DFT results

Formula	Space group	System	Method	Result	measured
Cd2SnO4	Pbam	shear strain of +1.2% between the [001] and [010] directions	DFT (PBEsol)	theoretical lowest direct band-gap energy E_dir 0.506 eV	-
PbGe3O8	P2/m	-	HSE06 hybrid DFT	theoretical lowest direct band-gap energy E_dir 2.064 eV	-
elpasolite Cs2LiLuCl6	-	-	DD-r2SCANH	theoretical lowest direct band-gap energy E_dir 8.544 eV	-
InAlO3	R3m	(11-20) plane strained biaxially by -1.2%	DFT (PBEsol)	theoretical lowest direct band-gap energy E_dir 2.530 eV	-
rutile GeO2	P4_2/mnm	-	HISS	theoretical lowest direct band-gap energy E_dir 5.077 eV	band gap = 4.68 eV (rutile, 10 K, optical absorption)
Ca3PbF8	Pm-3m	-	HSE06 hybrid DFT	theoretical lowest direct band-gap energy E_dir 7.092 eV	-
fluorite-type SrCl2	-	uniaxially strained by -2.4% along [110]	rev-vdW-DF2	theoretical lowest direct band-gap energy E_dir 5.316 eV	unstrained SrCl2 (Fm-3m): band gap = 7.5 eV
BeCd3S4	I-42m	-	HISS+SOC	theoretical lowest direct band-gap energy E_dir 3.160 eV	-
ZnO	P3m1	-	HSE06 hybrid DFT	theoretical lowest direct band-gap energy E_dir 2.437 eV	ZnO (P63mc): band gap = 3.24 eV (powder, diffuse reflectance)
ordered In1.5Al0.5S3	Cm	-	HSE06+D3(BJ)	theoretical lowest direct band-gap energy E_dir 1.851 eV; hole effective mass mh* harmonically averaged over directions 0.886 m₀	-
BeCN2	I-4m2	+4.5% biaxial strain in the (001) plane, other dimensions held	DD-r2SCANH	theoretical lowest direct band-gap energy E_dir 6.645 eV	-
ilmenite-type CaSnO3	-	uniaxially strained by -2% along [11-20]	HSE06 hybrid DFT	theoretical lowest direct band-gap energy E_dir 5.160 eV; strain-induced change in total energy 2.915 meV atom⁻¹; uniaxial stress (tension positive) -3.417 GPa	-
KScS2	P-3m1	-	HSE06 hybrid DFT	theoretical lowest direct band-gap energy E_dir 3.421 eV	-
Zr2N2O	I4/mmm	-	DFT (PBEsol)	theoretical lowest direct band-gap energy E_dir 1.875 eV	-
NaLiBe2Sb2	P-3m1	-	HSE06 hybrid DFT	theoretical lowest direct band-gap energy E_dir 2.112 eV	-
CsKScInCl6	R3	-	HSE06 hybrid DFT	theoretical lowest direct band-gap energy E_dir 3.866 eV	-
BaHBrCl	Pm	(001) plane strained biaxially by +1%	sX-LDA	theoretical lowest direct band-gap energy E_dir 5.644 eV	-
Ge5STe4	C2/m	-	AM05	theoretical lowest direct band-gap energy E_dir 0.308 eV	-
BaCa2SeO6	R-3	(0001) plane strained biaxially by -2%	PBE0	theoretical lowest direct band-gap energy E_dir 5.892 eV; strain-induced change in total energy 9.098 meV atom⁻¹; average in-plane normal stress (+ tensile, − compressive) -5.316 GPa	-
CaZrN2	R-3m	biaxially strained by +1% in the (0001) plane, cell otherwise fixed	LDA (VWN)	theoretical lowest direct band-gap energy E_dir 1.059 eV	-
In4Al4NAs7	R3m	-	HISS	theoretical lowest direct band-gap energy E_dir 0.340 eV	-
gamma-GaSe	R3m	shear strain of +4.5% between the [11-20] and [1-100] directions	rVV10	theoretical lowest direct band-gap energy E_dir 0.293 eV	unstrained GaSe (R3m): band gap = 2.0 eV
AuIrS2	R-3m	-	r2SCAN meta-GGA	theoretical lowest direct band-gap energy E_dir 1.640 eV	-
NaLi3Be2S4	Cm	at a pressure of 8 GPa	HSE06 hybrid DFT	theoretical lowest direct band-gap energy E_dir 5.173 eV	-